In the lab, unstrained Fe0.333Co0.333Ni0.333 (alloy, Fm-3m) shows a saturation moment per atom of 1.702 μB (5 K, SQUID magnetometry). When FeCoNi (P3m1) (+3% uniaxial strain along [0001]) is calculated with PBEsol, the magnetic moment is 1.6 μB/atom.